Simulation summary

formula & symmetry & case & method & remark & result & experimental value \\
\hline
α-MnAs & P6$_3$/mmc & - & AM05 & - & a 3.568 angstrom; c 5.294 angstrom & a = 3.72, c = 5.7 Å (NiAs type) \\
Tl2Hg3Se4 & C2/c & - & HSE06 & - & theoretical E$_g$ 2.04 eV & optical gap 1.57 eV (at an unstated temperature) \\
Nb5Si3 & I4/mcm & - & vdW-DF2 & - & a 6.707 angstrom; c 12.133 angstrom & a = 10.026, c = 5.071 Å (β, W5Si3 type) \\
kesterite Cu2ZnGeS4 & No. 82 & geometry optimized with r2SCAN & PBE0 & - & theoretical E$_g$ 2.57 eV & band gap 2.25 eV (single crystal, spectroscopic ellipsometry at room temperature) \\
Cs2ZnGe3S8 & P21/c & - & revPBE & it relaxed far from the starting structure & a 7.493 angstrom; b-axis lattice constant 17.513 angstrom; c 16.602 angstrom; β 119.29 deg & - \\
Be & P6$_3$/mmc & - & RPBE & - & C$_{33}$ 366 GPa; C$_{44}$ 160 GPa; C$_{66}$ 138 GPa & C33 336.4 GPa (single crystal, 298 K, adiabatic), C44 155 GPa (hexagonal, single crystal), C66 132.8 GPa \\
CrF$_2$ (chromium fluoride) & P2$_1$/c & - & r2SCAN+D4 & - & ΔH$_f$ -2.73 eV/atom & formation enthalpy -762 kJ/mol (298 K) \\
Cu12Sb4S13 & I-43m & - & rVV10 & - & V/N 19.7 Å³ per atom & volume 19.00 Å³/atom (295 K, diffraction) \\
green phase BaGd$_2$CuO$_5$ & - & - & PBE0 & - & ΔH$_f$ -2.77 eV/atom & - \\
bytízite (Cu$_3$SbSe$_3$) & - & - & optB86b-vdW & - & a 7.889 angstrom; b-axis lattice constant 10.417 angstrom; c 6.954 angstrom & a = 7.981, b = 10.604, c = 6.834 Å (powder, X-ray diffraction, on the paper's own axes) \\
Ba$_2$SmInTe$_5$ (barium samarium indium telluride) & Cmc2$_1$ & - & RPBE & - & V/N 39.9 Å³ per atom & volume 35.76 Å³/atom (153 K, diffraction) \\
YB$_6$ (yttrium boride) & Pm$\bar{3}$m & - & SCAN & - & bulk modulus B 182 GPa & bulk modulus 165.9 GPa (cubic CaB6-type, 300 K, synchrotron X-ray diffraction in diamond anvil cell) \\
Ba$_2$In$_2$Se$_5$ (barium indium selenide) & Pbca & - & HSE06+D3 & - & V/N 29.4 Å³ per atom & volume 30.57 Å³/atom (diffraction) \\
zincblende ZnS & F$\bar{4}$3m & - & MS2 & - & bulk modulus B 80 GPa & bulk modulus 77.6 GPa (zincblende) \\
Na$_3$VB$_6$O$_{13}$ & P2$_1$2$_1$2$_1$ & - & r2SCANh & - & theoretical minimum direct energy gap 4.87 eV & - \\
Er$_3$Al$_5$O$_{12}$ (erbium aluminum oxide) & Ia$\bar{3}$d & - & rev-vdW-DF2 & - & V/N 10.8 Å³ per atom & volume 10.72 Å³/atom (102 K, diffraction) \\